Simulation summary

Task: estimate the MACE-MPA-0 (machine-learned potential) result for Sc2InGaO6 (Cm) (-0.75% uniaxial strain along [010]).
Answer: volume per atom 12 Å^3/atom

Task: estimate the SevenNet-0 (machine-learned potential) result for HfZr2NbO8 (Cm).
Answer: volume per atom 14 Å^3/atom

Q: What does DFT (PBEsol) give for Al2InO6Sc (I-42m)?
A: The volume per atom is 10 Å^3/atom.

Q: What does SevenNet-0 (machine-learned potential) give for B2 HfCo (Pm-3m)?
A: The volume per atom is 16 Å^3/atom.
In the lab, HfCo (Pm-3m) shows a volume of 15.84 Å³/atom (diffraction).

Q: What does PET-OMat-S (machine-learned potential) give for GeMgN2 (P3m1) (under 4 GPa)?
A: The volume per atom is 12 Å^3/atom.

Task: estimate the PET-OMat-S (machine-learned potential) result for LuSbAs (C2) (+1.5% uniaxial strain along [010]).
Answer: volume per atom 24 Å^3/atom

Q: What does r²SCAN+D3(BJ)-ATM give for AlB3N4 (Imm2)?
A: The volume per atom is 10 Å^3/atom.

Q: What does PET-MAD-S 1.6+D3(BJ) (machine-learned potential) give for GeHfO8TiZr (I-4) (+2.4% biaxial strain parallel to (001))?
A: The volume per atom is 11 Å^3/atom.

Q: What does SevenNet-l3i5 (machine-learned potential) give for As2Mn2Sr (P-3m1) (-0.8% biaxial strain parallel to (0001))?
A: The volume per atom is 21 Å^3/atom.

Task: estimate the rigid-ion Morse (force field) result for hexagonal delafossite CuO2Sc (-1% biaxial strain parallel to (0001)).
Answer: volume per atom 13 Å^3/atom
In experiments on unstrained CuO2Sc (P63/mmc), the volume is 12.79 Å³/atom (250 K, diffraction).

Q: What does DFT (PBEsol) give for CrSe (P6_3mc)?
A: The volume per atom is 23 Å^3/atom.
Measurements on CrSe (P63/mmc) find a volume of 17.69 Å³/atom (diffraction).

Q: What does rev-vdW-DF2 give for TiZr2S3Se3 (P3m1)?
A: The volume per atom is 23 Å^3/atom.

Q: What does PET-OMat-S (machine-learned potential) give for ClCuINa (R3m) (under 2 GPa)?
A: The volume per atom is 25 Å^3/atom.

Task: estimate the BLYP+D3 result for KAlTe2 (I4/mcm) (-2% biaxial strain in the (001) plane).
Answer: volume per atom 33 Å^3/atom

Task: estimate the CHGNet 0.3.0 (machine-learned potential) result for NbO4Sb (Cmmm).
Answer: volume per atom 14 Å^3/atom
In the lab, NbO4Sb (Pna21) shows a volume of 13.47 Å³/atom (diffraction).

Q: What does EAM (force field) give for Co5Ag2Cu (P3m1)?
A: The volume per atom is 13 Å^3/atom.

Task: estimate the rev-vdW-DF2 result for ilmenite-type CaO3Sn ([0001] axis strained uniaxially by +1%).
Answer: volume per atom 14 Å^3/atom
When unstrained CaO3Sn (R-3) is measured, the volume is 13.29 Å³/atom (diffraction).

Task: estimate the r2SCAN meta-GGA result for Ruddlesden-Popper HfO4Sr2.
Answer: volume per atom 15 Å^3/atom

Q: What does DFT (PBE) give for kesterite-type Cu2HgSe4Sn (+1% biaxial strain parallel to (001))?
A: The volume per atom is 26 Å^3/atom.
Experimentally, unstrained Cu2HgSe4Sn (I-42m) has a volume of 24.25 Å³/atom (diffraction).

Q: What does DFT (PBEsol) give for Br3Cs2Na (P-3m1)?
A: The volume per atom is 39 Å^3/atom.

Q: What does DFT-LDA give for BiS3Sb (C2/m)?
A: The volume per atom is 23 Å^3/atom.

Task: estimate the r2SCAN meta-GGA result for rock salt NTi.
Answer: volume per atom 10 Å^3/atom
In experiments on NTi (Fm-3m), the volume is 9.51 Å³/atom (diffraction).

Q: What does DFT (PBE) give for LiNbO3 (C2/m)?
A: The volume per atom is 13 Å^3/atom.
In experiments on LiNbO3 (R3c), the volume is 10.61 Å³/atom (293 K, diffraction).

Task: estimate the DFT (PBEsol) result for HfO8VZr2 (C222).
Answer: volume per atom 13 Å^3/atom